Crystal & Space group & Method & Remark & Result & experiment \\
\hline
VAl3O6 & #146 & r2SCAN+U & - & largest site-resolved magnetic moment 1.53 μ_B; spontaneous magnetization 0.00 T; lowest energy among non-FM spin configurations, referenced to FM -2 meV per magnetic atom & - \\
In2RhEu & #63 & DFT (r2SCAN) & - & largest site-resolved magnetic moment 6.73 μ_B; spontaneous magnetization 0.88 T; absolute spin polarisation at the Fermi level 39 %; lowest energy among non-FM spin configurations, referenced to FM 6 meV per magnetic atom & - \\
ReMnCl6 & #146 & r2SCAN+U & - & largest site-resolved magnetic moment 4.44 μ_B; spontaneous magnetization 0.12 T; lowest energy among non-FM spin configurations, referenced to FM -66 meV per magnetic atom & - \\
Bi6Mn5Lu & #160 & DFT (r2SCAN) & - & largest site-resolved magnetic moment 4.21 μ_B; spontaneous magnetization 0.76 T; absolute spin polarisation at the Fermi level 53 %; lowest energy among non-FM spin configurations, referenced to FM 77 meV per magnetic atom & - \\
VScH4 & #194 & DFT (r2SCAN) & - & largest site-resolved magnetic moment 1.21 μ_B; spontaneous magnetization 0.24 T; absolute spin polarisation at the Fermi level 1 %; lowest energy among non-FM spin configurations, referenced to FM 11 meV per magnetic atom & - \\
MnBiSe2I & #12 & DFT (r2SCAN) & - & largest site-resolved magnetic moment 4.44 μ_B; spontaneous magnetization 0.00 T; lowest energy among non-FM spin configurations, referenced to FM -21 meV per magnetic atom & - \\
Rb2GdCl5 & Cmcm & r2SCAN+rVV10 & the magnetic order is undecided & largest site-resolved magnetic moment 6.96 μ_B; spontaneous magnetization 0.33 T; lowest energy among non-FM spin configurations, referenced to FM 0.0 meV per magnetic atom & - \\
MnNaAs & #129 & DFT (PBE) & - & largest site-resolved magnetic moment 3.44 μ_B; spontaneous magnetization 0.00 T; lowest energy among non-FM spin configurations, referenced to FM -369 meV per magnetic atom & ordered moment 4.01 μB (powder, for Mn, 14 K, neutron diffraction) \\
FeScAs & #62 & DFT (r2SCAN) & - & largest site-resolved magnetic moment 2.59 μ_B; spontaneous magnetization 0.50 T; absolute spin polarisation at the Fermi level 50 %; lowest energy among non-FM spin configurations, referenced to FM 53 meV per magnetic atom & - \\
Mn4FeGe & I41/amd & DFT (r2SCAN) & - & largest site-resolved magnetic moment 3.45 μ_B; spontaneous magnetization 0.00 T; absolute spin polarisation at the Fermi level 0.0 %; lowest energy among non-FM spin configurations, referenced to FM -163 meV per magnetic atom & - \\
ZrNi3S4 & #223 & DFT (r2SCAN) & the magnetic order is undecided & largest site-resolved magnetic moment 0.22 μ_B; spontaneous magnetization 0.00 T; absolute spin polarisation at the Fermi level 0.0 %; lowest energy among non-FM spin configurations, referenced to FM -3 meV per magnetic atom & - \\
FeLi3F6 & #12 & DFT (r2SCAN) & - & largest site-resolved magnetic moment 4.02 μ_B; spontaneous magnetization 0.00 T; lowest energy among non-FM spin configurations, referenced to FM -2 meV per magnetic atom & - \\
SrCuF4 & I4/mcm & DFT (r2SCAN) & - & largest site-resolved magnetic moment 0.76 μ_B; spontaneous magnetization 0.00 T; lowest energy among non-FM spin configurations, referenced to FM -1 meV per magnetic atom & - \\
CrBaF5 & #15 & r2SCAN+rVV10 & - & largest site-resolved magnetic moment 2.37 μ_B; spontaneous magnetization 0.00 T; lowest energy among non-FM spin configurations, referenced to FM -2.7 meV per magnetic atom & - \\
CoIBr & #24 & r2SCAN+U & - & largest site-resolved magnetic moment 2.57 μ_B; spontaneous magnetization 0.00 T; lowest energy among non-FM spin configurations, referenced to FM -26 meV per magnetic atom & - \\
FeV4Ge3 & #162 & DFT (PBEsol) & - & largest site-resolved magnetic moment 1.06 μ_B; spontaneous magnetization 0.00 T; absolute spin polarisation at the Fermi level 0.0 %; lowest energy among non-FM spin configurations, referenced to FM -20 meV per magnetic atom & - \\
NaOsO3 & R-3c & DFT (r2SCAN) & - & largest site-resolved magnetic moment 1.02 μ_B; spontaneous magnetization 0.00 T; lowest energy among non-FM spin configurations, referenced to FM -214 meV per magnetic atom & NaOsO3 (Pnma): ordered moment 1 μB (for Os, by neutrons and x-rays) \\
Co2LiO4 & #15 & r2SCAN+U & - & largest site-resolved magnetic moment 1.02 μ_B; spontaneous magnetization 0.00 T; lowest energy among non-FM spin configurations, referenced to FM -5 meV per magnetic atom & - \\
HgTi3N & #221 & DFT (PBEsol) & the magnetic order is undecided & largest site-resolved magnetic moment 0.14 μ_B; spontaneous magnetization 0.11 T; absolute spin polarisation at the Fermi level 8 %; lowest energy among non-FM spin configurations, referenced to FM 1 meV per magnetic atom & - \\
Sr3Co2O5Cl2 & Immm & DFT (PBE) & - & largest site-resolved magnetic moment 1.96 μ_B; spontaneous magnetization 0.00 T; absolute spin polarisation at the Fermi level 0.0 %; lowest energy among non-FM spin configurations, referenced to FM -91 meV per magnetic atom & - \\
VO2(M1) & #14 & DFT (PBE) & - & largest site-resolved magnetic moment 0.81 μ_B; spontaneous magnetization 0.39 T; absolute spin polarisation at the Fermi level 100 %; lowest energy among non-FM spin configurations, referenced to FM 19 meV per magnetic atom & - \\
IrCr2N & #187 & DFT (r2SCAN) & - & largest site-resolved magnetic moment 2.04 μ_B; spontaneous magnetization 0.00 T; absolute spin polarisation at the Fermi level 0.0 %; lowest energy among non-FM spin configurations, referenced to FM -281.2 meV per magnetic atom & - \\
MgAlCr2O6 & R3 & DFT (PBE) & - & largest site-resolved magnetic moment 1.98 μ_B; spontaneous magnetization 0.00 T; lowest energy among non-FM spin configurations, referenced to FM -3 meV per magnetic atom & - \\
NbFeO4 & #12 & r2SCAN+rVV10 & - & largest site-resolved magnetic moment 3.80 μ_B; spontaneous magnetization 0.00 T; lowest energy among non-FM spin configurations, referenced to FM -131 meV per magnetic atom & - \\
AuI2O6 & #14 & DFT (r2SCAN) & - & largest site-resolved magnetic moment 0.44 μ_B; spontaneous magnetization 0.00 T; lowest energy among non-FM spin configurations, referenced to FM -56 meV per magnetic atom & - \\
MnTaAsO2 & Cmcm & DFT (r2SCAN) & - & largest site-resolved magnetic moment 3.72 μ_B; spontaneous magnetization 0.00 T; absolute spin polarisation at the Fermi level 0.0 %; lowest energy among non-FM spin configurations, referenced to FM -516 meV per magnetic atom & - \\
MoRb2F6 & #87 & r2SCAN+U & the magnetic order is undecided & largest site-resolved magnetic moment 1.09 μ_B; spontaneous magnetization 0.14 T; lowest energy among non-FM spin configurations, referenced to FM 0.0 meV per magnetic atom & - \\
TiFeSr2O6 & #166 & DFT (r2SCAN) & - & largest site-resolved magnetic moment 3.84 μ_B; spontaneous magnetization 0.40 T; lowest energy among non-FM spin configurations, referenced to FM 10 meV per magnetic atom & - \\
AlGaCo2 & #123 & DFT (r2SCAN) & - & largest site-resolved magnetic moment 0.64 μ_B; spontaneous magnetization 0.00 T; absolute spin polarisation at the Fermi level 0.0 %; lowest energy among non-FM spin configurations, referenced to FM -34 meV per magnetic atom & - \\
Cr2CsF6 & #62 & r2SCAN+U & the magnetic order is undecided & largest site-resolved magnetic moment 3.10 μ_B; spontaneous magnetization 0.59 T; lowest energy among non-FM spin configurations, referenced to FM 1 meV per magnetic atom & - \\
TaMnKCl7 & #131 & r2SCAN+rVV10 & - & largest site-resolved magnetic moment 4.32 μ_B; spontaneous magnetization 0.00 T; lowest energy among non-FM spin configurations, referenced to FM -13 meV per magnetic atom & - \\
CrBO3 & #15 & DFT (PBE) & - & largest site-resolved magnetic moment 2.23 μ_B; spontaneous magnetization 0.00 T; lowest energy among non-FM spin configurations, referenced to FM -193 meV per magnetic atom & - \\